At the HSE06 level, BeCd3Te3Se [R3m] shows a mean atomic volume of 30.0 Å^3/atom. At the PBEsol level, V10InGa [C2/m] shows an incompressibility of 179 GPa. According to r2SCAN, ordered Ta₀.₂₅Nb₀.₇₅AsP [P1] has a theoretical density of 7.107 g/cm³, an average nearest-neighbor distance ⟨d_NN⟩ of 2.548 Å, a unit cell dimension a of 4.844 Å, a unit cell dimension b of 6.689 Å, a cell parameter along the c axis of 7.043 Å and an average bond length from Nb to its 11 closest atoms of 2.805 Å. According to PET-OMat-S (machine-learned potential), CaFe₂As₂ [P3̄m1] (remark: not the ground state) has a minimum optical phonon frequency ω_min at the Γ point (imaginary modes negative) of 96.13 cm-1. At the r2SCAN level, MgGeN₂ [P3m1] (-3% uniaxial strain along [0001], other dimensions held) shows an energy relative to the unstrained structure of 10.68 meV atom⁻¹ and a uniaxial normal stress (compression negative) of -9.205 GPa. At the LDA level, ordered HgSe₀.₅Te₀.₅ [P3m1] (+0.75% uniaxial strain along [1-100]) shows a theoretical energy band gap of 0.00 eV. According to r²SCAN+SOC, TiNbGe2Si2 [F222] has a DOS within ~0.2 eV of E_F of 0.268 states/eV per atom. At the PBEsol level, ordered MgGe₀.₅Si₀.₅N₂ [I4̄] shows a minimum optical phonon frequency ω_min at the Γ point (imaginary modes negative) of 264.3 cm-1, an orientationally averaged electronic relative permittivity ε_r,∞ of 4.816, a n_∞ (orientational average) of 2.195 and a double refraction (n_e − n_o) of 0.082. At the r2SCAN level, LuCuOS [R3̄m] shows a theoretical density of 8.080 g/cm³, an average nearest-neighbor distance ⟨d_NN⟩ of 2.282 Å, a unit cell dimension a of 3.734 Å, a cell parameter along the c axis of 29.26 Å and a mean Lu-site bond distance (CN = 4) of 2.228 Å. According to SevenNet-l3i5 (machine-learned potential), TlBiF4 [R-3m] has a mean atomic volume of 19.3 Å^3/atom. At the HSE06 level, Au5BiF8 [C2/m] shows a theoretical direct band gap of 1.807 eV. At the HSE06 level, MgBePb₂P₄ [I4̄] shows a theoretical direct band gap of 0.911 eV. At the PBEsol level, Ti₅WZn₂ [I4/mmm] (remark: without LO-TO splitting) shows a highest Γ-point phonon frequency of 262 cm-1. When TiO2 (P21/c) is measured, the volume is 8.68 Å³/atom (diffraction). According to PBEsol, baddeleyite-type TiO2 [P21/c] has a mean atomic volume of 9.5 Å^3/atom. At the r2SCAN level, Sc2Se [P-3m1] shows a resistivity ρ at 300 K of 78.1 uOhm cm. At the PBEsol level, ordered ZnGe₀.₅Si₀.₅P₂ [I4̄2m] shows an incompressibility of 88 GPa. At the HSE06 level, Cd4ZnHgSe6 [P1] shows a theoretical density of 5.877 g/cm³, an average nearest-neighbor distance ⟨d_NN⟩ of 2.581 Å, a unit cell dimension a of 7.437 Å, a unit cell dimension b of 7.440 Å, a cell parameter along the c axis of 7.437 Å and an average bond length from Hg to its 4 closest atoms of 2.663 Å. At the r2SCAN level, KLiMg₃O₄ [Cm] (remark: without LO-TO splitting) shows a highest Γ-point phonon frequency of 659 cm-1. According to MACE-MPA-0 (machine-learned potential), Mg₂NiSi [P6₃/mmc] has a Hill shear modulus of 56.63 GPa, an aggregate Young's modulus Y (VRH) of 138.7 GPa, an elastic constant C11 of 186.5 GPa, an elastic constant C12 of 80.18 GPa, an elastic constant C13 of 34.91 GPa and an elastic constant C33 of 117.2 GPa. At the r²SCAN+D3(BJ) level, WSCl4 [P-1] (at 1.5 GPa) shows a minimum optical phonon frequency ω_min at the Γ point (imaginary modes negative) of 54.64 cm-1. At the SevenNet-0 (machine-learned potential) level, CuAuAgIn [P4₂/mmc] (remark: without LO-TO splitting) shows a highest Γ-point phonon frequency of 149 cm-1. At the PBEsol level, CoAuBi₃ [P2₁/m] shows a mean atomic volume of 23.8 Å^3/atom. At the TPSS level, HfMoN₂ [P312] shows a DOS within ~0.4 eV of E_F of 0.309 states/eV per atom. At the r2SCAN level, Pd₃Au [I4/mmm] (-0.75% biaxial strain in the (100) plane) shows a theoretical energy band gap of 0.00 eV. According to PBEsol, Ti₇In [Fm3̄m] has a minimum optical phonon frequency ω_min at the Γ point (imaginary modes negative) of -65.29 cm-1. At the LDA level, ordered Cd₀.₄Hg₀.₆S₀.₂Te₀.₈ [Cm] (-2.4% uniaxial strain along [010]) shows an energy relative to the unstrained structure of 2.584 meV atom⁻¹ and a uniaxial normal stress (compression negative) of -1.087 GPa. According to SOGGA, Be₂Zn₃S₂Se₃ [R3m] has a formation enthalpy of -0.70 eV per atom. At the PBEsol level, Ge₂Si₃C₃ [Pm] shows a mean atomic volume of 12.9 Å^3/atom. According to PBEsol, Nb₃CuN [Pm3̄m] has a direction-averaged ω_p of 4.322 eV, a ⟨ρλ⟩ (orientational average) of 8.797 10⁻¹⁶ Ω m², a Poisson's ratio (Voigt–Reuss–Hill average) of 0.352, a polycrystalline P-wave velocity of 6.258 km s⁻¹, a v_t (polycrystal) of 2.994 km s⁻¹ and a Debye temperature from elastic wave velocities of 411.4 K. According to PBEsol, TaNb7 [P4/mmm] has a minimum optical phonon frequency ω_min at the Γ point (imaginary modes negative) of 99.35 cm-1. At the r2SCAN level, AlGaNP [P1] (remark: doubtful: it includes the strain energy of another functional's geometry) shows a formation enthalpy of -0.56 eV per atom. At the HSE06 level, ordered Mg₀.₄Zn₀.₆S₀.₂Se₀.₈ [R3m] (-0.8% biaxial strain in the (10-10) plane) shows a theoretical energy band gap of 2.65 eV.